Bi2CdO6 (Pmn21) by r2SCAN (remark: doubtful: the gap is so narrow that the bands may be inverted) -> mean electron effective mass 0.39 electron masses
SbIn2As3 (P-6m2), neutral Sb vacancy, 24-atom cell by WC -> density of states within about 0.4 eV of the Fermi level 0.470 states/eV per atom
TiAu4 (C2/m) by PBEsol (remark: doubtful) -> density of states within about 0.4 eV of the Fermi level 0.486 states/eV per atom
SnHfZrSr3O9 (Amm2) by PBEsol (remark: doubtful) -> hole mass (harmonic mean over directions) 1.165 m_e
C54 TiGe2 (Fddd), (100) surface, 6.3 Å film by PBEsol -> surface energy 1.83 J/m²
Sr2CaAsBr3 (P4/mmm) by PET-OMat-S (machine-learned potential) -> shear modulus (Hill average) 19.97 GPa, Young's modulus (Hill average) 49.76 GPa, highest zone-centre vibration of the computed cell 154.9 cm⁻¹, energy of mixing from Ca3AsBr3 and Sr3AsBr3 in the Pm-3m structure 14.77 meV/atom, Poisson's ratio (Hill average) 0.246, longitudinal speed of sound in a polycrystal 4.002 km/s
copper thiogallate (CuGaS2) (Pmn21), (100) surface, 3.8 Å thick layer by PW91 -> electron affinity 3.96 eV
wurtzite AlN (P63mc), (10-10) surface, 10.8 Å film by PBEsol -> ionization potential 5.72 eV [measured: AlN (P63mc): ionisation energy 9.5 eV (air-exposed epitaxial film, unchanged after sputter and anneal, synchrotron ARUPS)]
Sn3N4 (I-43d) by HSE06@PBE -> calculated band gap 1.04 eV [measured: Sn3N4 (γ, spinel, Fd-3m): band gap 1.55 eV]
ordered SnS0.5Se0.5 (Pmn21) by PBEsol -> calculated band gap 0.61 eV
Nb2TaCN2 (Immm), (001) surface, 14.0 Å thick layer by PET-MAD-S 1.6 (machine-learned potential) -> surface energy 1.83 J/m²
BiCdO2Br (P21/m), (010) surface, 8.4 Å thick layer by r²SCAN+D4 -> ionization potential 6.55 eV
ordered CdS0.5Te0.5 (R3m), (11-20) surface, 8.9 Å thick layer by LDA -> calculated band gap 1.40 eV
Ru2Sc (P63/mmc), Ti-for-Sc substitution (Ti_Sc), with 8.33% titanium by PBE -> density of states within about 0.4 eV of the Fermi level 1.028 states/eV per atom
SnTiP2N6 (Imm2) by PET-OMat-S (machine-learned potential) -> transverse speed of sound in a polycrystal 4.328 km/s, elastic Debye temperature 604.1 K
delta′-Al3Li, (311) surface, 12.1 Å thick layer by r2SCAN -> density of states within about 0.2 eV of the Fermi level 0.334 states/eV per atom
B3 aluminium antimonide, neutral vacant Al site (Va_Al), 32-atom simulation cell by mBJ (remark: doubtful: the moment doesn't fit the electron count, so bands are partly filled on this k-mesh) -> net spin moment of the cell 1.889 μB, largest spin moment on one atom 0.152 μB
rhombohedral germanium(II) telluride, (11-20) surface, 4.2 Å thick layer by r2SCAN -> electron affinity 4.09 eV [measured: GeTe (R3m): electron affinity 4.2 eV (2e+20 carriers per cm³, from Al-Al2O3-GeTe junction, tunnelling)]
GaAl5P6 (P31m) by PBE -> density 2.590 g/cm³, mean distance to the nearest neighbour 2.381 Å, lattice constant a 6.730 Å, lattice constant c 6.383 Å, mean distance from Ga to its 4 nearest neighbours 2.389 Å, mean distance from Al to its 4 nearest neighbours 2.383 Å
MnCoNi6 (P4/mmm), neutral Co vacancy, 32-atom cell, from the pure elements by MACE-MPA-0 (machine-learned potential) -> formation energy 1.27 eV
ordered Hf0.75Zr0.25Se2 (P2/m), As-for-Se substitution (As_Se) (site 2 of 4), 1 out of 16 by r²SCAN+D3(BJ) -> lattice constant a 6.154 Å, lattice constant b 3.738 Å, lattice constant c 12.98 Å, mean distance from the doped site to its 3 nearest neighbours 2.642 Å, change in volume per atom -1.328 %
titanium(IV) oxide (TiO2) (Pnma), (010) surface, 3.8 Å thick layer by PBE -> ionization potential 7.81 eV [measured: TiO2 (phase not stated): ionisation energy 7.3 eV]
W3NbS4Se4 (P3m1) by LDA (VWN) -> density of states within about 0.4 eV of the Fermi level 0.213 states/eV per atom
ordered In0.2Ga0.8 (P4/nbm), (100) surface, 11.4 Å thick layer by PBEsol -> surface energy 0.71 J/m²
ordered Ge0.75Si0.25 (Cm), Al-for-Ge substitution (Al_Ge) (site 2 of 6), 1 out of 24 by PBE -> lattice constant a 14.95 Å, lattice constant b 4.004 Å, lattice constant c 6.936 Å, mean distance from the doped site to its 4 nearest neighbours 2.458 Å, change in volume per atom 0.174 %
dibismuth tritelluride (Bi2Te3) (R-3m), 2D sheet, number of layers: 1 by vdW-DF-C09 -> calculated band gap 1.07 eV [measured: Bi2Te3 (R-3m): band gap 0.5 eV (film, 1 layer, In situ ARPES)]
Al3As2P (Cmc21) by r²SCAN+D3(BJ)-ATM -> bulk modulus 83 GPa
CuAgLu2S4 (Pm) by PBEsol -> volume 20.0 Å³ per atom
ordered In0.5Ga0.5AlO3 (Cm), neutral vacant O site (Va_O) (next to 1 Ga), 30-site supercell, all Δμ = 0 relative to the elemental phases by PBE -> formation energy 3.52 eV
ZnCd2S2Se (P3m1), (11-20) surface, 8.3 Å thick layer by HSE06@PBE -> calculated smallest direct gap 2.570 eV
ordered Si1.5Ge0.5N2O (P1) by PBE -> volume 12.6 Å³ per atom
HfZr4C2N3 (Cm) by r2SCAN -> density of states within about 0.4 eV of the Fermi level 0.237 states/eV per atom